Computed values

At the r²SCAN level, the strontium nickel iridium oxide Sr$_{2}$NiIrO$_{6}$ in I4/m, no. 87 shows an E$_{form}$ of -1.93 eV per atom.

At the GGA-PBE level, Y2Cu3Be4 in R-3m shows a rigidity modulus of 38 GPa and an elastic modulus of 100 GPa.

At the r²SCAN level, the strontium samarium carbide SrSm$_{3}$C in Pm$\bar{3}$m, no. 221 shows a volume of 29.7 Å³/atom.

According to r²SCAN, SrBCBr in Cmce, no. 64 has a volume of 18.7 Å³/atom.

At the GGA-PBE level, KBH4 in P42/nmc shows a magnetic moment of 0.00 μB per atom.

According to r2SCAN+rVV10, rucklidgeite (Bi$_{2}$PbTe$_{4}$) has an interlayer slip barrier per unit area of 2.88 meV/Å² and an interlayer sliding barrier (at the harder gap if there are two) of 2.88 meV/Å².

At the r2SCAN+rVV10 level, the silver iron chloride Ag$_{3}$FeCl$_{6}$ in R$\bar{3}$, no. 148 shows a site magnetic moment (max.) of 3.91 Bohr magnetons, a magnetization of 0.00 T and an energy of the lowest non-ferromagnetic order relative to the ferromagnetic state of -22 meV per magnetic atom.

At the r2SCAN+U level, the iron vanadium oxide Fe$_{3}$V$_{2}$O$_{8}$ in C2/m, no. 12 (remark: the magnetic order is undecided) shows a magnetic moment of 0.15 μB per atom.

According to r2SCAN+rVV10, HgCsSbTe$_{3}$ in Cc, no. 9 has a theoretical bandgap energy of 0.43 eV.

According to DD-r2SCANH with spin-orbit coupling, the actinium aluminum fluoride AcAlF$_{6}$ in R$\bar{3}$m, no. 166 has a theoretical bandgap energy of 13.16 eV.

According to r2SCAN+U, CsIn2CrCl6 in Cm has an E$_{form}$ of -1.43 eV per atom.

At the r²SCAN level, intermetallic Mg$_{2}$Ni$_{4}$GaBi in P4/mmm, no. 123 shows a magnetic moment of 0.00 μB per atom.

At the GGA-PBE level, double perovskite PtZnLa$_{2}$O$_{6}$ shows a volume of 13.0 Å³/atom.

According to r2SCAN+U+rVV10, MnZrO3 in R3c has a theoretical density of 5.32 g/cc and a decomposition energy ΔE$_{d}$ (compound minus competing phases) of 37 meV atom⁻¹.

At the r2SCAN+rVV10 level, the rubidium copper chloride RbCuCl$_{3}$ in Pbcn, no. 60 shows a theoretical density of 3.44 g/cc, a decomposition energy ΔE$_{d}$ (compound minus competing phases) of 16 meV atom⁻¹ and an E$_{coh}$ of 3.22 eV per atom.

At the r2SCAN+rVV10 level, the lithium hafnium iodide Li$_{2}$HfI$_{6}$ in R3, no. 146 shows a theoretical bandgap energy of 2.43 eV.

According to a fit to the RPA's screening (on r2SCAN's bands), ordered CsI$_{0.8}$Br$_{0.2}$ in R$\bar{3}$m, no. 166 has a range-separation parameter of 1.17 Å⁻¹.

At the r2SCAN+rVV10 level, Ba4SnS5 in I4 shows a volume of 31.3 Å³/atom.

At the r2SCAN+U level, Cr3V16O18F2 in P-1 shows a site magnetic moment (max.) of 2.99 Bohr magnetons, a magnetization of 0.11 T and an energy of the lowest non-ferromagnetic order relative to the ferromagnetic state of -283 meV per magnetic atom.

At the HSE level, OsPS in P21/c shows a theoretical E$_{g}$ (direct) of 2.51 eV.

At the r²SCAN level, the zirconium cobalt boride ZrCo$_{2}$B$_{2}$ in I4/mmm, no. 139 shows a volume of 10.2 Å³/atom.

At the GGA-PBE level, the copper manganese scandium selenide CuMn$_{2}$ScSe$_{4}$ in P4$_{2}$/nmc, no. 137 shows a theoretical density of 3.99 g/cc, a decomposition energy ΔE$_{d}$ (compound minus competing phases) of 15 meV atom⁻¹ and an E$_{coh}$ of 4.02 eV per atom.

According to r2SCAN+U+rVV10, the cesium titanium bromide Cs$_{3}$Ti$_{2}$Br$_{9}$ in P6$_{3}$/mmc, no. 194 has a volume of 33.2 Å³/atom.

According to GGA-PBE, Lu2Mn3Fe in C2/m has a site magnetic moment (max.) of 2.05 Bohr magnetons, a magnetization of 0.39 T, an absolute spin polarisation at the Fermi level of 19 % and an energy of the lowest non-ferromagnetic order relative to the ferromagnetic state of -40 meV per magnetic atom.

According to diffusion Monte Carlo on cohesion (with LDA's fixed nodes, against r2SCAN+rVV10), monoclinic As2Se3 in P21/c has a DMC correction to the cohesive energy of -0.22 eV per atom.

According to r2SCAN+rVV10, CaHfO2(OH)2 in P21212 has a rigidity modulus of 62 GPa and an elastic modulus of 158 GPa.

According to r²SCAN, Gd$_{4}$C$_{2}$H$_{2}$Se in R3m, no. 160 has a theoretical density of 8.04 g/cc, a decomposition energy ΔE$_{d}$ (compound minus competing phases) of 66 meV atom⁻¹ and an E$_{coh}$ of 5.12 eV per atom.

At the r2SCAN+U level, the cobalt thorium bromide CoThBr$_{6}$ in R3, no. 146 (remark: the magnetic order is undecided) shows a magnetic moment of 0.38 μB per atom.

At the GGA-PBEsol level, the praseodymium tantalum nitride Pr$_{3}$Ta$_{2}$N$_{6}$ in I4/mmm, no. 139 shows a full-QHA α$_{V}$/3 at 300 K (PBEsol) of 9.0 ppm/°C and a proportion of the expansion from γ > 0 modes offset by γ < 0 modes at 300 K in PBEsol of 0.0 %.

According to HSE, the lithium chromium nitride Li$_{2}$CrN$_{2}$ in Ibam, no. 72 has a theoretical bandgap energy of 1.69 eV.

According to r2SCAN+rVV10, La$_{3}$SbO$_{3}$ in C2/m, no. 12 has a magnetic moment of 0.00 μB per atom.

At the r²SCAN level, rhombohedral GeTe shows a bulk elastic modulus of 32 GPa. In experiments on it, the bulk modulus is 35 GPa (synchrotron powder XRD in a diamond anvil cell).